Calculated properties

1. Be1 Cu2 Ge1 S4 (I-42m): HSE calculated least direct gap 1.73 eV, calculated band gap with spin-orbit coupling 1.64 eV, density 4.03 g/cm³, energy above competing phases 18 meV/atom
2. RbZr2N3 (P-3m1): HSE calculated least direct gap 3.16 eV, density 5.83 g/cm³, energy above competing phases -39 meV/atom
3. As2Te2Se (P21/c): HSE calculated least direct gap 1.61 eV
4. Ge1 O12 Pb1 Ti2 W2 (Pc): HSE calculated least direct gap 2.65 eV
5. K1 Nb1 Se2 (P63/mmc): HSE calculated least direct gap 1.32 eV
6. Ag2 Mg1 Sn1 Te4 (I-4): HSE calculated least direct gap 1.06 eV
7. Ga1 I1 Te1 (Pnnm): HSE06+D3 calculated least direct gap 2.43 eV, density 5.48 g/cm³, energy above competing phases -28 meV/atom; vs experimental value: Ga1 I1 Te1 (phase not stated): density = 4.75 g/cm³
8. La2 Mo1 O6 (I41/acd): r2SCANh calculated least direct gap 4.03 eV, calculated band gap with spin-orbit coupling 3.90 eV, density 5.80 g/cm³, energy above competing phases -58 meV/atom; vs experimental value: optical gap = 3.65 eV (at an unstated temperature, by reflection spectroscopy, on a powder)